According to GW (G0W0@PBE), zinc-blende ZnS (F4̄3m) (uniaxial [001] strain of +3%, laterally clamped) has a calculated direct gap Eg,dir of 3.177 eV. As measured, unstrained ZnS (zincblende, F-43m) has a band gap of 3.68 eV (300 K).
According to r²SCAN, CsCl-type cobalt aluminide has an intrinsic resistivity at 300 K of 3 μΩ cm. Measurements on it find a resistivity of 14 μΩ cm (295 K).
According to r²SCAN, Mo₂RhPt (P4mm) has a ΘD (elastic) of 359.8 K.
According to r²SCAN, NiCu₃ (Pm3̄m) (fixed PtCu₃ cell) (remark: doubtful) has a density of states within about 0.2 eV of the Fermi energy of 0.560 states/eV per atom and an average Fermi velocity of 4.097 10⁵ m/s.
According to PET-OMAD-S (machine-learned potential), Mg₄AgPd₃Sb₄ (P4̄3m) has an atomic volume of 21 Å3/atom.
At the RPBE level, Nb₄Ru₂CN (P3̄m1) shows a density of states within about 0.2 eV of the Fermi energy of 0.727 states/eV per atom.
At the PBEsol on HSE06 bands + SOC level, zinc-blende InP (F-43m) (-2.4% uniaxial strain along [110]) shows a direction-averaged μe at 300 K of 3624 cm²/(V s), a longitudinal electron mobility (parallel to stress, 300 K) of 3519 cm²/(V s), a mean electron mobility transverse to the applied stress at 300 K of 3676 cm²/(V s), a directionally averaged hole mobility at 300 K of 363.7 cm²/(V s), a μh along the stress axis at 300 K of 780.6 cm²/(V s) and a μp (⊥ stress, avg., 300 K) of 155.3 cm²/(V s). Experimentally, InP (F-43m) has an electron mobility of 4500 cm²/(V s) (6.3e+15 carriers per cm³, 298 K, Hall mobility, n-type). Experimentally, unstrained InP (F-43m) has a hole mobility of 200 cm²/(V s) (300 K, handbook's upper value for pure samples).
At the GGA-PBEsol level, D022 vanadium trialuminide shows a formation energy of -0.3 eV per atom. When VAl3 (I4/mmm) is measured, the formation enthalpy is -111 kJ/mol (at 298 K, by calorimetry).
According to r2SCAN+rVV10, TiMo₂ (I4/mmm) has a formation energy of -0.2 eV per atom.
At the PET-OMAD-S (machine-learned potential) level, YAu2 (I4/mmm) (remark: without LO-TO splitting) shows a maximum zone-center phonon frequency (no LO-TO splitting) of 174 cm^-1.
According to GGA-PBEsol, ZrTa₃C₄ (Pm3̄m) (remark: doubtful) has an excess enthalpy over a mechanical mixture of Fm3̄m ZrC and Fm3̄m TaC of -7.368 meV atom⁻¹.
According to PET-OMAD-S (machine-learned potential), Pb₂SnS₃ (P3̄m1) has a bulk modulus B0 of 53 GPa.